DFT results

Formula & Symmetry & System & Theory & Remark & Result & experimental value \\
\hline
Ta2Ni3 & P4/nmm & (100) surface, 4.7 Å film & HSEsol & - & density of states within about 0.2 eV of the Fermi energy 0.692 states/eV per atom & - \\
CuP2O4H4 & P21/c & neutral H interstitial, 44-atom cell & HISS & - & calculated max. energy gap near E$_F$ 1.748 eV; calculated highest occupied to lowest unoccupied eigenvalue gap 1.370 eV; cell spin magnetic moment 3 Bohr magnetons; maximum atom-resolved spin moment 0.830 Bohr magnetons & - \\
Ni3Si4 & R-3m & - & MACE-MPA-0 (machine-learned potential) & - & formation energy from the elements -0.39 eV/atom & - \\
Ti$_4$SiC$_2$Sb (11-20) & P-6m2 & 4.7 Å film & r2SCAN+SOC & - & density of states within about 0.2 eV of the Fermi energy 0.562 states/eV per atom & - \\
magnesium acetylide & P4$_2$/mnm & point defect Hf$_{\mathrm{Mg}}$, 1 in 16 & PBEsol & - & calculated max. energy gap near E$_F$ 1.714 eV; calculated highest occupied to lowest unoccupied eigenvalue gap 0.114 eV & - \\
ErZn & - & slab cut parallel to the (110) plane, about 7 Å thick & PBEsol & - & workfunction 3.33 eV & - \\
Na$_5$BrI$_4$ (001) & I4/mmm & 15.8 Å film & HSE06 & - & surface energy σ 0.10 J/m2 & - \\
ThNiPb & F-43m & - & r²SCAN & - & calculated smallest valence-to-conduction band gap at the same k-point 0.577 eV & - \\
PtPd3Au2 & P4/mmm & (101) surface, 13.6 Å film & HSE06 & doubtful: it includes the strain energy of another functional's geometry & surface energy σ 1.42 J/m2 & - \\
TaTiMo$_2$Al$_{12}$ & Fmmm & - & r²SCAN & - & density of states within about 0.4 eV of the Fermi energy 0.342 states/eV per atom & - \\
RbKHgTe & F-43m & point defect Ba$_{\mathrm{K}}$, 1 in 8 & HSE06 & doubtful & cell spin magnetic moment 1 Bohr magnetons & - \\
MnCoSn4 & I422 & (100) surface, 12.9 Å film & PBEsol & - & workfunction 4.25 eV & - \\
HfCrRuAl & F-43m & point defect Va$_{\mathrm{Al}}^{0}$, 32-atom cell, from the pure elements & r²SCAN & - & energy of formation 4.92 eV & - \\
InGaSSe (100) & Pmn2$_1$ & 9.7 Å film & HSE06 & - & calculated energy band gap 1.77 eV & - \\
RuGaF$_6$ & R-3 & point defect Li$_{\mathrm{i}}^{0}$, 32-atom cell & vdW-DF-cx & - & calculated max. energy gap near E$_F$ 1.202 eV; calculated highest occupied to lowest unoccupied eigenvalue gap 0.000 eV & - \\
VNi$_8$ & I4/mmm & - & r²SCAN & - & calculated energy band gap 0.00 eV & - \\
RbHgBr$_3$ (001) & C2/m & 5.1 Å film & HSE06 & - & surface energy σ 0.04 J/m2 & - \\
BaPt$_2$Al$_2$ (100) & I4/mmm & 8.5 Å film & r2SCAN+D3(BJ)+SOC & doubtful: it includes the strain energy of another functional's geometry & surface energy σ 1.29 J/m2 & - \\
LiBiF4 & I41/a & (001) surface, 11.2 Å film & r²SCAN & - & calculated energy band gap 5.03 eV & - \\
PtTe5 & Cmmm & - & optB86b-vdW & doubtful: it includes the strain energy of another functional's geometry & formation energy from the elements -0.11 eV/atom & - \\
Al4PAs3 & P3m1 & (11-20) surface, 4.0 Å film & HISS & doubtful: it includes the strain energy of another functional's geometry & surface energy σ 0.71 J/m2 & - \\
Mg$_6$Si$_2$N (111) & Fm-3m & 4.9 Å film & BEEF-vdW & - & surface energy σ 0.83 J/m2 & - \\
alpha-tellurium dioxide (101) & - & 4.1 Å film & HISS & - & calculated smallest valence-to-conduction band gap at the same k-point 3.675 eV & bulk TeO2 (alpha-TeO2 (paratellurite), P41212): smallest direct gap = 3.79 eV (powder, diffuse reflectance spectroscopy) \\
SrAu$_2$In (10-10) & P6$_3$/mmc & 8.3 Å film & r²SCAN & - & workfunction 3.38 eV & - \\
Zr6Si2O15F & Cm & far pair & r²SCAN & doubtful: the reference from which the result counts may be unsound & pairwise interaction energy ΔE$_{int}$ (positive = repulsive) -0.946 eV & - \\
Sc$_3$AsTe (010) & P2$_1$/m & 5.9 Å film & r2SCAN+rVV10 & - & surface energy σ 1.38 J/m2 & - \\
CsCl2 & I4/mmm & - & MACE-MPA-0 (machine-learned potential) & - & formation energy from the elements -1.49 eV/atom & - \\
In$_2$Ga$_2$Al$_3$Sb$_7$ & Imm2 & point defect Ga$_{\mathrm{In}}^{0}$, 28-atom cell, from the pure elements & HSE06 & - & energy of formation -0.04 eV & - \\
CsZnInCl$_6$ (11-20) & P312 & 9.7 Å film & PET-OMat-S (machine-learned potential) & - & surface energy σ 0.07 J/m2 & - \\
zinc-blende GaP & F-43m & Br substituting for P, 1 in 16 & MS-B86bl & - & calculated max. energy gap near E$_F$ 1.306 eV; calculated highest occupied to lowest unoccupied eigenvalue gap 0.000 eV & undoped GaP (F-43m): band gap = 2.2 eV (surface-barrier photoresponse) \\
La$_2$Cu$_3$MnGe$_4$ & P-4m2 & point defect Va$_{\mathrm{La}}^{0}$, 30-atom cell & WC & - & density of states within about 0.4 eV of the Fermi energy 0.433 states/eV per atom; spin polarization near E$_F$ 8.37 %; cell spin magnetic moment 10.57 Bohr magnetons; maximum atom-resolved spin moment 3.709 Bohr magnetons & - \\
Cs2PdTe2 & Immm & (100) surface, 8.1 Å film & PET-OMAD-S (machine-learned potential) & - & surface energy σ 0.46 J/m2 & - \\